We ran HSE06 with spin-orbit coupling on tetragonal copper magnesium titanium telluride (Cu2MgTiTe4) (space group P-42m, tetragonal) and found that its calculated bandgap is 1.3 eV.
We ran HSE06 on YBi(BO3)2 (space group R-3) and found that its calculated bandgap is 5.2 eV.
We ran HSEsol on orthorhombic Mg16STe31Zn16 (space group Cmm2, orthorhombic) and found that its calculated bandgap is 2.4 eV.
When Zn3Sn(CN2)4 (space group C2) is calculated with G0W0 with spin-orbit coupling, the calculated bandgap is 4.4 eV.
When monoclinic AlGeN3Sr (space group Cc, monoclinic) is calculated with HSE06, the calculated bandgap is 4.3 eV.
When tetragonal AgFSSr (space group P4/nmm, tetragonal) is calculated with DD-RSH-CAM with spin-orbit coupling, the calculated bandgap is 3.1 eV.
When AgBO2 (space group I-42d) is calculated with HSE06+D3, the calculated bandgap is 2.9 eV.
When monoclinic potassium thulium zirconium selenide (KTmZrSe4) (space group P2/c, monoclinic) is calculated with DD-RSH-CAM (remark: 4f levels left out), the calculated bandgap is 2.3 eV.
We ran r²SCANh on tetragonal barium calcium tungsten oxide (BaCa7W8O32) (space group P-4, tetragonal) and found that its calculated bandgap is 5.6 eV.
When tetragonal In8Sb16Sn4TcZn3 (space group P-4m2, tetragonal) is calculated with HSE06, the calculated bandgap is 0.0 eV.
We ran HSE06 on orthorhombic FeGdSc30Se32Te16 (space group Fmm2, orthorhombic) and found that its calculated bandgap is 1.2 eV.
When orthorhombic silver molybdenum oxide (Ag2MoO4) (space group Cmcm, orthorhombic) is calculated with HSE06, the calculated bandgap is 3.4 eV. Measurements on Ag2MoO4 (Fd-3m) find an optical gap of 3.38 eV (the highest of five samples, the lowest being 3.30 eV, at an unstated temperature, by diffuse reflectance, on a powder).
We ran HSE06 on tetragonal calcium yttrium aluminum oxide (CaYAlO4) (space group I4mm, tetragonal) and found that its calculated bandgap is 5.1 eV.
When HfI4 (space group C2/c) is calculated with G0W0 with spin-orbit coupling, the calculated bandgap is 3.4 eV.
When cubic W17Re12 intermetallic (space group I-43m, cubic) is calculated with r²SCAN, the calculated bandgap is 0.0 eV.
When PbAl2O4 (space group Ama2) is calculated with G0W0 with spin-orbit coupling, the calculated bandgap is 5.6 eV.
When orthorhombic Hf2N3O2Ta (space group Cmcm, orthorhombic) is calculated with HSE06, the calculated bandgap is 3.0 eV.
We ran HSE06 on wurtzite BeTe and found that its calculated bandgap is 2.9 eV. When BeTe (zinc blende, F-43m) is measured, the band gap is 2.8 eV (300 K, indirect, optical reflection).
We ran HSE06 on hexagonal aluminum niobium oxide (AlNbO3) (space group P-62m, hexagonal) and found that its calculated bandgap is 2.0 eV.
We ran DD-RSH-CAM with spin-orbit coupling on tetragonal GeTe5Zn4 (space group I-4, tetragonal) and found that its calculated bandgap is 1.7 eV.
When scheelite-type CaMoO4 (space group I41/a, tetragonal) is calculated with HSE06, the calculated bandgap is 4.9 eV. When it is measured, the band gap is 4.5 eV (tetragonal scheelite, single crystal, optical absorption).
We ran HSE06 on orthorhombic actinium vanadium oxide (AcVO4) (space group Cmce, orthorhombic) and found that its calculated bandgap is 4.8 eV.
We ran DD-r²SCANH on monoclinic Mg3O8P2 (space group P21/c, monoclinic) and found that its calculated bandgap is 9.1 eV.
When rhombohedral CsDySSe (space group R3m, rhombohedral) is calculated with r²SCAN+rVV10 (remark: 4f levels left out), the calculated bandgap is 2.1 eV.